Fe₉Al₈In₄ in P1, +2.25% biaxial strain in the (100) plane, other dimensions held
functional: DFT-PBEsol
density of electronic states g(E) within roughly 0.4 eV on either side of the Fermi level: 0.625 states/eV per atom
DOS spin polarization near EF: -39.72 %
largest atomic spin magnetic moment: 2.177 Bohr magnetons
total energy per atom referenced to zero strain: 12.99 meV per atom
mean biaxial stress (tension positive): 6.018 GPa

HfZrCuNiSn4 in Pmm2
functional: DFT-PBEsol
E_f: -0.38 eV atom⁻¹

Ca₂Pd₃AgGa₄ in P4̄m2, -1% biaxial strain in the (001) plane
functional: DFT-PBEsol
remark: doubtful
total energy per atom referenced to zero strain: 0.859 meV per atom

LiLuNiGe in F4̄3m
functional: MS1
E_f: -0.57 eV atom⁻¹

BaSrCl4 in P4/mmm
functional: DFT (r2SCAN)
compression modulus: 35 GPa

LiPbCoH₆ in P3m1
functional: DFT (r2SCAN)
calculated min. direct gap: 2.300 eV

SrCaNI in P-6m2, P3m1 order with 100% unlike pairs
functional: hybrid DFT (HSE06)
calculated bandgap energy: 3.06 eV

C6H7NO3 in P21/m
functional: HSE06+D3
volume: 9.4 A^3/atom
experiment: volume = 9.54 Å³/atom (200 K, diffraction)

Co₄Pt₃ in I4/mmm
functional: DFT-PBEsol
remark: doubtful: the cell is unstable against strain in DFT
elastic stiffness c44: 142.2 GPa
ν_VRH: 0.300
polycrystalline longitudinal elastic wave velocity vl: 5.160 km s⁻¹
S-wave velocity of the polycrystalline material: 2.757 km s⁻¹
Debye temperature from elastic constants: 394.4 K

TiNbCo5Ni in Pmm2
functional: MS1
remark: doubtful: the cells may be in different spin or electronic states, so their differences needn't come from the stated change
density of electronic states g(E) within roughly 0.2 eV on either side of the Fermi level: 0.403 states/eV per atom

AlSiO₃ in P3̄1m, +2% uniaxial strain along [1-100]
functional: DFT-PBEsol
hole effective mass (harmonic mean over directions): 0.813 mₑ
total energy per atom referenced to zero strain: 3.991 meV per atom
longitudinal stress in uniaxial tension (+) or compression (−): 5.848 GPa

KO in Cmce, +0.75% uniaxial strain along [100]
functional: mBJ
conduction-band effective mass: 1.30 mₑ

CuAlS2 in R3m
functional: DFT-PBEsol
volume: 18.3 A^3/atom
experiment: CuAlS2 (I-42d): volume = 18.57 Å³/atom (diffraction)

La₂BiTe in Cmme
functional: DFT-PBEsol
density of electronic states g(E) within roughly 0.4 eV on either side of the Fermi level: 0.524 states/eV per atom

BaAgNiAl₅ in C2/m, +1.5% uniaxial strain along [010], other dimensions held
functional: DFT (LDA)
density of electronic states g(E) within roughly 0.4 eV on either side of the Fermi level: 0.329 states/eV per atom

ScSeCl in Pmmn
functional: rev-vdW-DF2
lowest ω_opt(Γ) (< 0 if imaginary): 83.79 cm⁻¹